Calculated properties

compound  space group  case  method  remark  result  observed
Ge4SSe3  Pmc21  -  rev-vdW-DF2  -  cell length a 7.674 Å; lattice parameter b 4.368 Å; lattice constant c 10.90 Å; ρ 5.085 g/cc; nearest-neighbor distance averaged over all atoms 2.526 Å; mean layer spacing 5.451 Å  -
AgCuS  Cmcm  Pb substituting for Ag, 1 in 8  GGA-PBEsol  -  cell length a 3.888 Å; lattice parameter b 6.572 Å; lattice constant c 8.189 Å; ⟨d⟩ from the doped site to its 2 NNs 2.914 Å; change in cell volume per atom -1.092 %  -
IrPd2NiSi2  P3m1  (11-20) surface, 5.9 Å film  r²SCAN  -  computed band gap 0.00 eV  -
Ge4 O12 Sn1 Ti1  C2  -  rigid-ion Morse (force field)  -  bulk modulus B 112 GPa  -
RbNa3  Fm-3m  -  GGA-PBEsol  -  N(E) within ~0.4 eV of E$_F$ 0.584 states/eV per atom; isotropically averaged Drude plasma energy 4.071 eV; direction-averaged ρλ 21.80 10⁻¹⁶ Ω m²  -
CdCl2-type cadmium dibromide  No. 166  two-dimensional crystal, number of layers: 1  CHGNet 0.3.0+D3(BJ) (machine-learned potential)  -  cleaving energy 0.20 J/m2  -
rhombohedral antimony(III) selenide  -  two-dimensional crystal, 2 layers thick  optB88-vdW  -  ionization potential (IP) 5.41 eV  Sb2Se3 (orthorhombic, Pbnm setting, Pnma): ionisation energy 5.13 eV ((100) face, XPS valence band edge and secondary electron cut-off)
HgBa$_2$CuO$_4$  No. 123  Sb-for-Hg substitution (SbHg), site fraction 1/4  LDA  doubtful  ΔE$_{sub}$ -0.50 eV  -